| Crystal | Space group | System | Functional | Remark | Result | experiment |
|---|---|---|---|---|---|---|
| Hf10In3Sb3 | P-62m | - | optB88-vdW | - | density of electronic states g(E) within roughly 0.4 eV on either side of the Fermi level 0.628 states/eV per atom | - |
| In4Se3S | - | In-site Ga (site 1 of 4) in a sheet, dopant: Ga, 25% | HSE06 | - | calculated largest gap near E_F 2.347 eV; calculated E_LUMO − E_HOMO 2.347 eV | - |
| SiO2 | Ibam | V substituting for Si (site 2 of 2), 1 in 12 | BLYP | doubtful | calculated largest gap near E_F 3.112 eV | undoped SiO2 (amorphous, fused silica): band gap 9.0 eV (298 K) |
| Ti3Hf2C2N3 | R-3m | neutral H interstitial defect, 40-atom simulation cell, with respect to the elemental phases | HSE06 | doubtful: it includes the strain energy of another functional's geometry | E_form 1.70 eV | - |
| Nb2W3Mo4 intermetallic | P-3m1 | (11-20) facet, 4.5 Å thick layer | r²SCAN+SOC | doubtful: it includes the strain energy of another functional's geometry | γ_surf 3.00 J/m2 | - |
| (100)-oriented Cd2OSe surface | Pnma | 15.0 Å thick layer | r²SCAN+D4 | - | ionization energy 5.03 eV | - |
| magnesium manganese nickel nitride (MgMnNi2N) | P4/mmm | - | SevenNet-0 (machine-learned potential) | - | VRH shear modulus G 34.52 GPa; E_Hill 95.64 GPa; c11 155.7 GPa; c12 114.8 GPa; c13 111.9 GPa; c33 314.6 GPa | - |
| CaYAgIn intermetallic | F-43m | - | optB86b-vdW | - | density of electronic states g(E) within roughly 0.4 eV on either side of the Fermi level 0.564 states/eV per atom | - |
| vanadium molybdenum oxide (VMoO5) | P4/n | - | r²SCAN | - | spin polarisation of the electronic states near the Fermi level 44.14 %; maximum site-projected spin moment 0.896 μ_B | ordered moment 0.41 μB (for V, 2 K, neutron powder diffraction) |
| CaNi2In2 intermetallic | I4/mmm | (100) facet, 8.6 Å thick layer | vdW-DF | - | WF 3.61 eV | - |
| chalcopyrite AgAlTe2 | - | Al-site Bi, 1/8 substitution | r²SCAN+rVV10 | - | substitution energy 1.78 eV | - |
| BaAg2Bi2 | P4/nmm | - | HSE12s | - | calculated band-gap energy 0.00 eV | - |
| (001)-oriented perovskite GdMnO3 surface | - | 10.6 Å thick layer | HSE06 | not the ground state | net spin moment 2.20 μB per atom | - |
| lutetium vanadium oxide (LuVO4) | P2/c | (001) facet, 10.1 Å thick layer | HSE06 | - | calculated direct gap E_g,dir 3.876 eV | bulk LuVO4 (I41/amd): band gap 3.79 eV (normal-incidence reflectance maximum) |
| TaW3S7Te | P1 | S-site Br (site 3 of 7), 1/14 substitution | rVV10 | - | density of electronic states g(E) within roughly 0.4 eV on either side of the Fermi level 0.224 states/eV per atom | - |
| Sc5CoZn4 | P4/mmm | - | PBEsol | - | density of electronic states g(E) within roughly 0.4 eV on either side of the Fermi level 0.802 states/eV per atom; maximum site-projected spin moment 0.000 μ_B | - |
| cubic Zr3N4 | - | Zr-site Li, 1/12 substitution | B3PW91 | doubtful | calculated largest gap near E_F 1.615 eV; total spin magnetic moment of the cell 0.250 μ_B; maximum site-projected spin moment 0.024 μ_B | undoped Zr3N4 (cubic Th3P4 type, I-43d): band gap 1.6 eV (direct; spectroscopy combined with theory, soft X-ray spectroscopy) |
| CdInSbSe | R3m | - | HSE06 | - | effective mass of electrons 0.05 mₑ | - |
| Cd5ZnS4Te2 | P3m1 | neutral Cd vacancy (site 2 of 5), 36-atom simulation cell | r²SCAN | - | average nearest-neighbor outward relaxation at the defect site -0.320 Å; largest displacement magnitude among host-lattice atoms 0.370 Å | - |
| In5GaP2As4 | P3m1 | neutral Ga on the In site (site 2 of 5), 36-atom simulation cell | HSE06 | - | calculated largest gap near E_F 0.438 eV; calculated E_LUMO − E_HOMO 0.438 eV | - |
| cadmium mercury zinc selenide (CdHgZn2Se4) | Pm | neutral Se vacancy (next to 2 Cd, 1 Hg and 1 Zn), 32-atom simulation cell, with respect to the elemental phases | r²SCAN | - | E_form 1.59 eV | - |
| zirconium gallium selenide (ZrGaSe) | P4/nmm | - | rev-vdW-DF2 | doubtful: it includes the strain energy of another functional's geometry | formation energy per atom -1.00 eV/atom | - |
| scandium silicide (Sc5Si3) | P6_3/mcm | Sc-site Mn (15-fold site), 1/20 substitution | PBEsol | - | density of electronic states g(E) within roughly 0.4 eV on either side of the Fermi level 0.715 states/eV per atom; spin polarisation of the electronic states near the Fermi level 0.77 %; total spin magnetic moment of the cell 2.304 μ_B; maximum site-projected spin moment 3.278 μ_B | - |
| (001)-oriented InHBr surface | C2/m | 13.4 Å thick layer | PBEsol | - | geometric slab thickness excluding atomic radii 11.50 Å; shortest nearest-neighbor distance 0.763 Å | - |
| LiH2N | C2/c | sheet, 1 layer | GW (G₀W₀@r²SCAN) | doubtful | calculated direct gap E_g,dir 6.396 eV | - |
| InGa3P3Sb | Pm | - | PBEsol | - | VRH shear modulus G 37.40 GPa; E_Hill 94.74 GPa; Poisson's ratio ν_H in the Hill approximation 0.267; empirically estimated Vickers hardness 5.648 GPa; speed of sound (longitudinal, polycrystalline) 4.962 km/s; transverse wave speed c_T in a polycrystalline solid 2.800 km/s | - |
| ScHfPd6 intermetallic | P4/mmm | Pd-site Co (next to 8 Pd and 4 Sc), 1/24 substitution | vdW-DF2 | doubtful | density of electronic states g(E) within roughly 0.4 eV on either side of the Fermi level 0.342 states/eV per atom | - |
| SrMg2YAu4 intermetallic | R-3m | neutral Au on the Mg site, 32-atom simulation cell | r²SCAN | - | density of electronic states g(E) within roughly 0.4 eV on either side of the Fermi level 0.460 states/eV per atom | - |
| scheelite-type YVO4 | - | - | HSE06 | - | calculated largest gap near E_F 4.345 eV; calculated E_LUMO − E_HOMO 4.345 eV | YVO4 (I41/amd): band gap 3.5 eV (host of activated phosphor) |
| sodium lead iridium hydride (NaPbIrH6) | F-43m | (110) facet, 10.4 Å thick layer | HSE06 | - | calculated direct gap E_g,dir 2.984 eV | - |
| titanium molybdenum silicide (Ti2Mo3Si4) | P2_1/c | Si-site Sb (next to 4 Mo, 1 Si and 4 Ti), 1/16 substitution | HSE03 | - | density of electronic states g(E) within roughly 0.4 eV on either side of the Fermi level 0.545 states/eV per atom | - |
| YSc2Cu | Cmcm | (110) surface, 4.2 Å film | HSE06 | - | calculated band-gap energy 0.00 eV | - |